Calculated properties

Formula  Space group  Case  Method  Remark  Computed minimum direct band gap [eV]  lab value
SnTiPbSrO6  Pmm2, no. 25  -  DFT (PBE)  -  2.881  -
HfSSe  -  2D sheet, uniaxially strained by +1.6% along a shortest lattice vector  HSE06@PBE  -  2.449  -
Zn2CaP2  P-3m1, no. 164  -  GW (G0W0 from LDA)  -  1.841  -
ordered Mg0.5Zn0.5O  P3m1, no. 156  biaxially strained by +2% in the (10-10) plane  HSE06@PBE  -  3.301  Mg0.5Zn0.5O (alloy, P63mc): band gap = 4.5 eV (film)
wurtzite beryllia  -  uniaxial strain ∥ [11-20]: +2%  HSE06@PBE  -  9.339  unstrained BeO (P63mc): band gap = 10.6 eV
MgSiNSb  P3m1, no. 156  uniaxial strain ∥ [0001]: -2%  hybrid DFT (HSE06)  -  0.985  -
Al3P2As  P3m1, no. 156  at the lattice parameters of Ga3P2As  PBE+D3  -  2.383  -
zinc-blende InP  F-43m  -  GW (G0W0 from LDA)  -  1.239  band gap = 1.3 eV (300 K)
Al2GaScN4  P3m1, no. 156  -  GW (G0W0 from PBE)  -  4.151  -
ScBiAu2O4  P-3m1, no. 164  biaxially strained by -0.75% in the (0001) plane  DFT (r2SCAN)  -  2.151  -
NaNbO3 (sodium niobium oxide)  Amm2, no. 38  -  DFT (PBEsol)  -  2.910  NaNbO3 (Pbcm): smallest direct gap = 4.45 eV (295 K, spectroscopic ellipsometry)
CsTlPb2F6  R3  +0.5% biaxial strain in the (0001) plane  PBE0@PBE  -  5.889  -
spinel ZnIn2O4  Fd-3m  -0.5% biaxial strain in the (001) plane  DFT (PBE)  -  1.182  -
ordered Si0.5Ge0.5  R-3m, no. 166  biaxially strained by -0.75% in the (0001) plane  GFN1-xTB (tight binding)  doubtful: the gap is so narrow that the bands may be crossed or inverted  0.127  -
LaPbAlTiO6  P42/mmc  -  hybrid DFT (HSE06)  -  3.593  -
TiNa4P2O9  Cmme, no. 67  uniaxial strain ∥ [001]: +2%  DFT (r2SCAN)  -  3.275  -
NbKSe3  R3m, no. 160  -  HSE06@PBE  -  1.657  -
HfGe2SiO8  Cmm2, no. 35  -  DFT (PBEsol)  -  2.245  -
KCsBrI  P4mm, no. 99  -  HSE06@PBE  -  5.027  -
Bi4HgSnTe8  -  2D sheet  DFT (r2SCAN)  -  0.493  -
CdTeMoO6  P-42_1m, no. 113  +2% biaxial strain parallel to (001), zero out-of-plane strain  PBE+D3(BJ)  -  3.299  unstrained CdTeMoO6 (tetragonal, P-421m): band gap = 3.59 eV
fluorite CdF2  Fm-3m  -4.5% uniaxial strain along [110]  DFT (r2SCAN)  -  4.056  unstrained CdF2 (Fm-3m): smallest direct gap = 8.4 eV
YGe2SbTe5  P3m1, no. 156  biaxially strained by +1.5% in the (0001) plane  HSE06@PBE  -  0.771  -
ordered Ge0.5Si2.5N4  R-3m, no. 166  +1.5% biaxial strain parallel to (0001), zero out-of-plane strain  HSE06@PBE  -  3.521  -